Computed values

NbSeSBr₂ (C2/m, no. 12), sheet, 2L / r²SCAN / electron affinity χ 4.39 eV
Mo₂HfSi₆(001) slab (C222, no. 21), 19.5 Å thick layer / r²SCAN / surface formation energy 2.12 J/m^2
TaMoSe3S, sheet / LDA (remark: doubtful) / work function Φ 5.78 eV
Al₆AsP₂Sb₃(010) slab (Cm, no. 8), 18.6 Å thick layer / GGA-PBE / electron affinity χ 4.16 eV
AgAl (Pm), under +1.5% of biaxial strain in the (001) plane / r2SCAN+D4 (remark: doubtful: the k-mesh, or the interpolation on it, may be too coarse) / density of electronic states g(E) within roughly 0.4 eV on either side of the Fermi level 0.291 states/eV per atom
NaGeI₃ (P2₁/m, no. 11), sheet, layer number N = 1 / optB86b-vdW / ionization potential (IP) 6.09 eV
Sn₈AuPd (C2, no. 5), indium-on-tin substitution (site 1 of 2), 1/24 substitution / r²SCAN / density of electronic states g(E) within roughly 0.4 eV on either side of the Fermi level 0.369 states/eV per atom
GaS (gallium monosulfide) (P6̄m2, no. 187), sheet, layer number N = 1 / PBE+D3(BJ) / calculated electronic band gap 2.56 eV; vs measured: GaS (beta-GaS, hexagonal layered, P63/mmc): band gap = 2.44 eV (few layers, 10.3 nm, spectroscopic imaging ellipsometry)
zincblende Si₀.₅Ge₀.₅(110) slab (F4̄3m, no. 216), 5.9-Å-thick slab passivated with hydrogen / PW91+SOC / calculated electronic band gap 1.53 eV; vs measured: Si0.5Ge0.5 (alloy, amorphous): optical gap = 1.45 eV (film, hydrogenated a-Si,Ge:H, about 50 at.% Ge, glow discharge, Tauc plot)
Pb₃Mg(112̄0) slab (P6̄m2, no. 187), 3.5 Å thick layer / PET-OMAD-S (machine-learned potential) / surface formation energy 0.46 J/m^2
ordered In₀.₅Ga₀.₃₇₅Al₀.₁₂₅N (P3m1, no. 156), neutral aluminum-on-gallium antisite defect (site 3 of 3), 48-atom host supercell / r²SCAN / calculated widest band gap in the vicinity of the Fermi level 0.547 eV / calculated E_gap (HOMO-LUMO) 0.547 eV
BiSc₂O₄Cl (P4/mmm, no. 123), neutral bismuth vacancy, supercell size: 32 atoms, reference: pure elements / GGA-PBEsol / defect formation enthalpy ΔH_f 5.39 eV